GGA-PBE predicts that Sc<sub>2</sub>TaBiN<sub>4</sub> in P-6m2 (-1.5% uniaxial strain along [1-100]) has a volume per atom of 12 Å3/atom. GGA-PBEsol gives sodium bismuth disulfide in P4/mmm (at 4 GPa) a volume per atom of 21 Å3/atom. GGA-PBEsol predicts that TiV2NbO8 in Pm (+3% uniaxial strain along [001], other dimensions held) (remark: doubtful: a control may not isolate what it is meant to, or may not be quite as described) has a net spin moment of 0.2 μB per atom. r2SCAN+rVV10 predicts that Sn<sub>2</sub>PbSi in R3m has a calculated E<sub>gap</sub> of 0.0 eV. EAM (force field) gives AgMo<sub>3</sub> in R-3m an arithmetic mean of the Voigt and Reuss shear moduli of 90.03 GPa, a polycrystalline Young's modulus (Hill) of 236.3 GPa, an elastic stiffness c11 of 318.0 GPa, an elastic stiffness c12 of 155.9 GPa, an elastic stiffness c44 of 96.54 GPa and a highest phonon frequency at q = 0 for the cell used in the calculation of 234.9 cm⁻¹. SevenNet-l3i5 (machine-learned potential) predicts that ordered In<sub>0.5</sub>GaAl<sub>0.5</sub>O<sub>3</sub> in Cm has a formation energy of -1.9 eV per atom. GGA-PBE predicts that W<sub>6</sub>AlSiC<sub>4</sub> in P-6m2 (remark: doubtful: it includes the strain energy of another functional's geometry) has a formation energy of 0.1 eV per atom. PET-OMat-S (machine-learned potential) gives Mg<sub>4</sub>As<sub>2</sub>Se in P4/mmm a volume per atom of 23 Å3/atom. HSE predicts that CrTi<sub>3</sub>ZrN<sub>5</sub> in I4mm (-0.8% biaxial strain in the (001) plane) has a highest spin magnetic moment among all atomic sites of 2.360 μB. GGA-PBE predicts that ordered Sn<sub>0.5</sub>Ge<sub>0.25</sub>Si<sub>0.25</sub> in Pm (-1% uniaxial strain along [001]) has a volume per atom of 29 Å3/atom. r2SCAN+rVV10 predicts that Rb<sub>3</sub>Ca<sub>2</sub>Cl<sub>7</sub> in I4/mmm (+2% biaxial strain in the (110) plane) has a calculated smallest direct gap of 5.696 eV. GGA-PBEsol predicts that t-hafnium dioxide (-1.5% uniaxial strain along [001]) has a volume per atom of 11 Å3/atom. In the lab, unstrained HfO2 (P21/c) shows a volume of 11.53 Å³/atom (diffraction). GGA-PBEsol gives B4 zinc(II) oxide (-0.75% biaxial strain in the (0001) plane) a strain-induced change in total energy of 1.234 meV per atom and an average in-plane stress (tensile positive) of -1.582 GPa. r2SCAN+D3(BJ) predicts that beta-tetrabromosilane (+0.75% uniaxial strain along [001]) has a volume per atom of 34 Å3/atom. Experiment gives unstrained SiBr4 (P21/c) a volume of 33.91 Å³/atom (147 K, diffraction). rSCAN gives ordered Ge<sub>0.75</sub>Si<sub>0.25</sub> in P3m1 (-0.75% biaxial strain in the (0001) plane) a volume per atom of 22 Å3/atom. GGA-PBEsol predicts that ordered AlAs<sub>0.5</sub>Sb<sub>0.5</sub> in P-4m2 has an elastic stiffness c13 of 46.33 GPa, an elastic stiffness c33 of 92.43 GPa, an elastic stiffness c44 of 42.71 GPa, a VRH Poisson's ratio of 0.270, an empirical-model Hv of 5.071 GPa and a polycrystalline longitudinal sound velocity of 5.149 km/s. GGA-PBEsol predicts that ordered Sn<sub>0.5</sub>Si<sub>0.5</sub>O<sub>2</sub> in Pmn2<sub>1</sub> has a volume per atom of 10 Å3/atom. GGA-PBE gives Mg<sub>5</sub>Zn<sub>2</sub>O<sub>7</sub> in C2/m (+3% biaxial strain in the (100) plane) a hole conductivity effective mass (directional harmonic mean) of 1.451 mₑ, a strain-induced change in total energy of 16.20 meV per atom and an average in-plane stress (tensile positive) of 8.613 GPa. PET-OMAD-S (machine-learned potential) gives ZrSi2O6 in C2 (-2% uniaxial strain along [100]) a volume per atom of 15 Å3/atom. MACE-MPA-0 (machine-learned potential) predicts that Rb2TeCl3Br3 in R3m (+1.5% uniaxial strain along [11-20]) has a strain-induced change in total energy of 0.192 meV per atom and a tension-positive uniaxial stress of 0.136 GPa. PET-OMat-S (machine-learned potential) predicts that TaNbWC3 in P-62c has a compression modulus of 286 GPa. SCAN gives LiAgFeTe<sub>2</sub> in C2/m (at 6 GPa) (remark: not the ground state) a density of states within about 0.2 eV of the Fermi energy of 0.348 states/eV per atom, a spin polarization around the Fermi energy of -21.88 % and a highest spin magnetic moment among all atomic sites of 2.899 μB. GGA-PBEsol predicts that Y<sub>2</sub>NiAlO<sub>6</sub> in R-3 (+1% biaxial strain in the (0001) plane) has a lattice constant a of 5.376 Å, a c-axis length of 12.37 Å, a density ρ of 5.785 g cm⁻³, an avg. NN distance r<sub>NN</sub> of 1.967 Å, a minimum first-shell coordination distance d<sub>min</sub> of Y of 2.231 Å and a longest Y–X distance (X = first-shell neighbor) of 2.231 Å. GFN1-xTB (tight binding) predicts that tungsten disulphide in P6<sub>3</sub>/mmc (+2.4% uniaxial strain along [11-20], other dimensions held) has a hole conductivity effective mass (directional harmonic mean) of 0.618 mₑ, a strain-induced change in total energy of 5.868 meV per atom and a tension-positive uniaxial stress of 4.449 GPa. Experiment gives WS2 (single layer, P63/mmc) a hole mass of 0.39 m_e (monolayer, film, 300 K, parabolic fit of ARPES bands).